First-principles data

At the MS2 level, LaRu4P12 [Im-3] shows an orientation-averaged shear modulus G of 107 GPa, a Young's modulus (isotropic average) of 268 GPa, an orientation-averaged Poisson's ratio of 0.247, a stiffness matrix element C11 of 312 GPa, a stiffness matrix element C12 of 108 GPa and a stiffness matrix element C13 of 108 GPa.

According to optB86b-vdW, MgAl2O4 spinel has an orientation-averaged shear modulus G of 99.1 GPa, a Young's modulus (isotropic average) of 253 GPa, an orientation-averaged Poisson's ratio of 0.276, a stiffness matrix element C11 of 264 GPa, a stiffness matrix element C12 of 151 GPa and a stiffness matrix element C13 of 151 GPa. Measurements on it find a shear modulus of 108.5 GPa (cubic), a Young's modulus of 238 GPa (ceramic), a Poisson's ratio of 0.26 (spinel, ceramic, Raytran spinel), a C11 of 282.1 GPa (spinel, single crystal, 298 K, natural crystal, adiabatic, cation-disordered by quenching from about 1060 K, rectangular parallelepiped resonance) and a C12 of 155.4 GPa (spinel, 293 K).

At the B3LYP level, hcp Tc shows an orientation-averaged shear modulus G of 119 GPa, a Young's modulus (isotropic average) of 317 GPa, an orientation-averaged Poisson's ratio of 0.327, a stiffness matrix element C11 of 493 GPa, a stiffness matrix element C12 of 230 GPa and a stiffness matrix element C13 of 180 GPa. Experiment gives it a shear modulus of 123 GPa (hcp, polycrystal, 298 K), a Young's modulus of 322 GPa (hcp, polycrystal, 298 K) and a Poisson's ratio of 0.309 (hcp, polycrystal, 298 K).

According to revPBE+D3, Ni2Si [Pnma] has an orientation-averaged shear modulus G of 80.8 GPa, a Young's modulus (isotropic average) of 216 GPa, an orientation-averaged Poisson's ratio of 0.339, a stiffness matrix element C11 of 296 GPa, a stiffness matrix element C12 of 159 GPa and a stiffness matrix element C13 of 153 GPa. Experimentally, it has a Young's modulus of 160.88 GPa.

At the r²SCANh level, rhombohedral Sb shows an orientation-averaged shear modulus G of 25.2 GPa, a Young's modulus (isotropic average) of 60.8 GPa, an orientation-averaged Poisson's ratio of 0.208, a stiffness matrix element C11 of 100 GPa, a stiffness matrix element C12 of 27.7 GPa and a stiffness matrix element C13 of 19.9 GPa. In the lab, it shows a shear modulus of 20.7 GPa (A7), a Young's modulus of 77.9 GPa (as-cast), a Poisson's ratio of 0.33 (rhombohedral, polycrystal, derived from measured elastic moduli), a C11 of 101.3 GPa (single crystal, 295 K), a C12 of 32.2 GPa (α-As type) and a C13 of 29.2 GPa (single crystal, 295 K).

According to r²SCAN+D3, ferroelectric LiNbO3 [R3c] has an orientation-averaged shear modulus G of 70.8 GPa, a Young's modulus (isotropic average) of 178 GPa, an orientation-averaged Poisson's ratio of 0.257, a stiffness matrix element C11 of 216 GPa, a stiffness matrix element C12 of 65.8 GPa and a stiffness matrix element C13 of 73.1 GPa. Experimentally, it has a shear modulus of 68 GPa, a Young's modulus of 170 GPa, a Poisson's ratio of 0.25, a C11 of 203 GPa (single crystal, constant field), a C12 of 54.7 GPa (trigonal ferroelectric, point group 3m, single crystal, 298 K, impedance spectroscopy resonance) and a C13 of 68.11 GPa (296 K, ultrasonic velocities).

According to BLYP, perovskite KNiF3 [Pm-3m] has an orientation-averaged shear modulus G of 36.4 GPa, a Young's modulus (isotropic average) of 93.2 GPa, an orientation-averaged Poisson's ratio of 0.282, a stiffness matrix element C11 of 128 GPa, a stiffness matrix element C12 of 42.6 GPa and a stiffness matrix element C13 of 42.6 GPa. Measurements on it find a shear modulus of 45.6 GPa (perovskite, 298 K, Hill average of measured single-crystal constants, ultrasonic pulse) and a Poisson's ratio of 0.273 (perovskite, 298 K, Hill average of measured single-crystal constants, ultrasonic pulse).

According to r²SCAN, geikielite (MgTiO3) [R-3] has an orientation-averaged shear modulus G of 95.1 GPa, a Young's modulus (isotropic average) of 242 GPa, an orientation-averaged Poisson's ratio of 0.274, a stiffness matrix element C11 of 345 GPa, a stiffness matrix element C12 of 145 GPa and a stiffness matrix element C13 of 91.5 GPa.

According to AM05, CsCl-type NH4Cl [P-43m] has an orientation-averaged shear modulus G of 12.4 GPa, a Young's modulus (isotropic average) of 31.5 GPa, an orientation-averaged Poisson's ratio of 0.270, a stiffness matrix element C11 of 43.5 GPa, a stiffness matrix element C12 of 12.5 GPa and a stiffness matrix element C13 of 12.5 GPa.

According to MS2, cubic NiS2 has an orientation-averaged shear modulus G of 71.0 GPa, a Young's modulus (isotropic average) of 170 GPa, an orientation-averaged Poisson's ratio of 0.201, a stiffness matrix element C11 of 195 GPa, a stiffness matrix element C12 of 45.1 GPa and a stiffness matrix element C13 of 45.1 GPa.

According to vdW-DF-cx, Mn3Sn [P6_3/mmc] has an orientation-averaged shear modulus G of 57.9 GPa, a Young's modulus (isotropic average) of 151 GPa, an orientation-averaged Poisson's ratio of 0.307, a stiffness matrix element C11 of 239 GPa, a stiffness matrix element C12 of 96.5 GPa and a stiffness matrix element C13 of 63.3 GPa. When it is measured, the C13 is 18.1 GPa (hexagonal kagome, antiferromagnetic, single crystal, 300 K, resonant ultrasound spectroscopy).

According to PBE0, TiOCl [Pmmn] has an orientation-averaged shear modulus G of 14.3 GPa, a Young's modulus (isotropic average) of 34.7 GPa, an orientation-averaged Poisson's ratio of 0.211, a stiffness matrix element C11 of 89.8 GPa, a stiffness matrix element C12 of 25.2 GPa and a stiffness matrix element C13 of 1.0 GPa.

At the vdW-DF3-opt2 level, hexagonal ReB2 [P6_3/mmc] shows an orientation-averaged shear modulus G of 275 GPa, a Young's modulus (isotropic average) of 652 GPa, an orientation-averaged Poisson's ratio of 0.184, a stiffness matrix element C11 of 647 GPa, a stiffness matrix element C12 of 162 GPa and a stiffness matrix element C13 of 128 GPa. When it is measured, the shear modulus is 273 GPa (hexagonal ReB2 type, 295 K, resonant ultrasound spectroscopy), the Young's modulus is 642 GPa (polycrystal, 300 K, resonant ultrasound spectroscopy), the Poisson's ratio is 0.21 (hexagonal ReB2 type, 295 K, resonant ultrasound spectroscopy), the C11 is 674 GPa (hexagonal ReB2 type, 295 K, resonant ultrasound spectroscopy), the C12 is 192 GPa (hexagonal ReB2 type, 295 K, resonant ultrasound spectroscopy) and the C13 is 185 GPa (295 K, resonant ultrasound spectroscopy).

At the r²SCAN+D3 level, Ti4Ni2O [Fd-3m] shows an orientation-averaged shear modulus G of 102 GPa, a Young's modulus (isotropic average) of 259 GPa, an orientation-averaged Poisson's ratio of 0.272, a stiffness matrix element C11 of 322 GPa, a stiffness matrix element C12 of 124 GPa and a stiffness matrix element C13 of 124 GPa. Experimentally, Ti4Ni2O (phase not stated) has a Young's modulus of 261.9 GPa (reaction phase in brazed joint, nanoindentation).

According to rev-vdW-DF2, layered LiCoO2 [R-3m] has an orientation-averaged shear modulus G of 91.0 GPa, a Young's modulus (isotropic average) of 228 GPa, an orientation-averaged Poisson's ratio of 0.253, a stiffness matrix element C11 of 358 GPa, a stiffness matrix element C12 of 104 GPa and a stiffness matrix element C13 of 69.4 GPa. As measured, it has a shear modulus of 80 GPa (pulse-echo ultrasound), a Young's modulus of 198 GPa (pulse-echo ultrasound) and a Poisson's ratio of 0.24 (pulse-echo ultrasound).

According to PBE+D3, C15 HfV2 has an orientation-averaged shear modulus G of 4.49 GPa, a Young's modulus (isotropic average) of 13.3 GPa, an orientation-averaged Poisson's ratio of 0.486, a stiffness matrix element C11 of 163 GPa, a stiffness matrix element C12 of 151 GPa and a stiffness matrix element C13 of 151 GPa. Measurements on it find a Poisson's ratio of 0.37 (300 K, ultrasonic), a C11 of 128 GPa (Laves C15, 200 K) and a C12 of 102 GPa (Laves C15, 200 K).